PET-OMat-S (machine-learned potential) run on Cs4P2S5 [Cm] finished: K0 = 14 GPa
SevenNet-0 (machine-learned potential) run on In2GaAlS6 [Cm] finished: volume = 24 Å³/atom
rigid-ion Morse (force field) run on orthorhombic TiGeO4 [Cmmm], under biaxial strain of +1% in the (010) plane finished: elastic strain energy = 3.656 meV per atom, mean in-plane stress (negative in compression) = 5.792 GPa
DFT (PBEsol) run on 2H-WSSe [P63mc] finished: theoretical E_gap = 0.8 eV [measured: WSSe (P3m1): optical gap 1.84 eV (film, 1 layer, photoluminescence band centre)]
DFT (PBE) run on tetragonal Fe6PtNi5 [P4/mmm], [110] axis strained uniaxially by +1.6% finished: volume = 12 Å³/atom
rigid-ion Morse (force field) run on tetragonal Ca2TiSnO6 [P4/mmm] (remark: without LO-TO splitting) finished: highest optical phonon frequency at Γ = 836 cm^-1
MACE-MPA-0 (machine-learned potential) run on hexagonal TiTaSi2 [P-6m2], [001] axis strained uniaxially by +1.2% (remark: without LO-TO splitting) finished: highest optical phonon frequency at Γ = 235 cm^-1
DFT-LDA run on Te2MoO9 [Cmmm] (remark: doubtful: the gap is so narrow that the bands may be inverted) finished: CBM effective mass = 0.36 m₀
DFT (PBE) run on rhombohedral Mn3SnN [R-3m], under biaxial strain of +2.4% in the (0001) plane finished: net magnetization = 0.0 μ_B/atom [measured: unstrained Mn3SnN (perovskite, Pm-3m): saturation moment per atom 0.396 μB (ferromagnetic, per Mn atom)]
DFT (PBE) run on CuPt-ordered InP0.5As0.5 [R3m], under biaxial strain of +1.5% in the (0001) plane finished: cell length a = 4.348 Å, lattice parameter c = 20.82 Å, density = 4.903 g/cm³, average nearest-neighbor distance = 2.616 Å, min. P–1NN distance = 2.582 Å, d_max from P to its first coordination shell = 2.632 Å
r2SCAN meta-GGA run on CrNbO4 [Cmmm], +2.25% uniaxial strain along [010] finished: highest spin magnetic moment among all atomic sites = 2.843 Bohr magnetons
DFT (PBEsol) run on tetragonal CrTi3ZrN5 [I4mm], under biaxial strain of -2.4% in the (001) plane finished: N(E) within ~0.2 eV of EF = 0.350 states/eV per atom, spin polarization near EF = -11.93 %, highest spin magnetic moment among all atomic sites = 1.879 Bohr magnetons, elastic strain energy = 24.57 meV per atom, mean in-plane stress (negative in compression) = -17.78 GPa
r2SCAN meta-GGA run on Cu12Sn3Sb [Pmm2] finished: volume = 14 Å³/atom
DFT-LDA run on AgPbAs [P42/mmc] finished: N(E) within ~0.2 eV of EF = 0.253 states/eV per atom
GW (G0W0@PBEsol) run on YScLa2O6 [P-3m1] finished: theoretical direct band gap = 3.505 eV
DFT (PBEsol) run on Cd7Al [P4/mmm] finished: min. optical phonon freq. at Γ (imag. as negative) = 36.49 cm^-1
GW (G0W0@PBE) run on Ga2TeSe [P63mc] finished: theoretical direct band gap = 1.142 eV [measured: GaTe0.5Se0.5 (alloy, monoclinic, C2/m): band gap 1.8 eV (nanostructure, photoluminescence)]
LAK run on rhombohedral Nb3Ta3PtAl [R3], under biaxial strain of +2.25% in the (0001) plane finished: N(E) within ~0.2 eV of EF = 1.081 states/eV per atom
GFN1-xTB (tight binding) run on monoclinic B6N5P [Cm], under biaxial strain of -1.2% in the (001) plane finished: volume = 7 Å³/atom
DFT (PBEsol) run on Ga3AlO6 [Cm], -1% biaxial strain in the (010) plane finished: volume = 10 Å³/atom
PET-OMAD-S+D3(BJ) (machine-learned potential) run on CsPbCl2Br perovskite [P4/mmm], under biaxial strain of +1.2% in the (100) plane finished: volume = 37 Å³/atom
PBE0@PBE run on Rb2SBr3I3 [R3m], +3% shear strain between [0001] and [1-100] finished: theoretical direct band gap = 2.436 eV
DFT (PBE) run on rhombohedral CdMgSn2O6 [R3], under biaxial strain of +2.4% in the (11-20) plane finished: CBM effective mass = 0.21 m₀
DFT (PBEsol) run on tetragonal ordered Zr0.5Hf0.5O2 [I-4m2], (001) in-plane biaxial strain of +3%, no out-of-plane cell relaxation finished: elastic strain energy = 32.59 meV per atom, mean in-plane stress (negative in compression) = 11.86 GPa